compound; symmetry; system; functional; remark; net magnetic moment μ [Bohr magnetons per atom]; lab value
Ba3IrMn2O9; R3m, rhombohedral; -3% biaxial strain in the (0001) plane; DFT-PBEsol; -; 0.1; -
PdCoGaAl; P4mm, tetragonal; -; DFT-PBEsol; -; 0.1; -
Ni2Hg3Ge; Fd-3m, cubic; -; DFT-PBE; -; 0.0; -
TiVO4; Imm2, orthorhombic; -; DFT-PBE; -; 0.2; -
MgY4ScFe2; R-3m, rhombohedral; on the lattice of MgY4ScOs2; DFT-PBEsol; -; 0.3; -
Mn2NCl; R-3m; -; DFT-PBEsol; not the ground state; 1.4; -
Pd3Fe; C2/m, monoclinic; -; WC; -; 1.0; Pd3Fe (Cu3Au type, Pm-3m): saturation moment per atom 1 μB (approximate value)
L10 NiFe; -; +1% biaxial strain in the (001) plane, other dimensions held; DFT-PBE; -; 1.6; unstrained NiFe (alloy, Fm-3m): saturation moment per atom 1.64 μB (magnetic induction)
Fe2InO4; R-3m, rhombohedral; -1.5% biaxial strain in the (0001) plane; DFT-PBEsol; -; 1.3; -
Fe2PtNi; Pmmm; -; DFT-r2SCAN; -; 1.7; -
iron platinum; Pm-3m, cubic; -; DFT-PBEsol; not the ground state; 1.7; FePt (P4/mmm): saturation moment per atom 1.7 μB (magnetization)
Li2VSe2; Fmm2, orthorhombic; -; DFT-PBE; -; 0.6; -
Fe13Ge3; Pm-3m, cubic; -; WC; -; 1.6; -
Fe3NiN; Pm-3m; -1.5% uniaxial strain along [110]; DFT (LDA); -; 1.2; unstrained Fe3NiN (Pm-3m): saturation moment per atom 1.43 μB (powder)
ReTe2; P-3m1; -; DFT (LDA); -; 0.3; -
EuFe4Al8; I4/mmm, tetragonal; -; PBE+U; -; 0.1; -
Ca2CoAg; P4/mmm, tetragonal; -; optB88-vdW; -; 0.2; -
NiSiBr6; P4/mmm; -; LDA+U; doubtful; 0.2; -
MnFeO3; R3c, rhombohedral; -; DFT-PBE; -; 1.5; -
WMn; R-3m, rhombohedral; -; DFT-PBE; not the ground state; 0.7; -
nickel oxide; R-3m, rhombohedral; +3% biaxial strain in the (0001) plane, other dimensions held; DFT-PBE; -; 0.0; -
Ni; Fm-3m; +2.4% biaxial strain in the (111) plane; DFT-PBEsol; -; 0.6; unstrained Ni (Fm-3m): saturation moment per atom 0.6 μB (bulk)
Mo4FeCoB4; P4/m, tetragonal; -; r2SCAN+rVV10; -; 0.3; -
CaOsS3; Pm-3m, cubic; -; BLYP; -; 0.4; -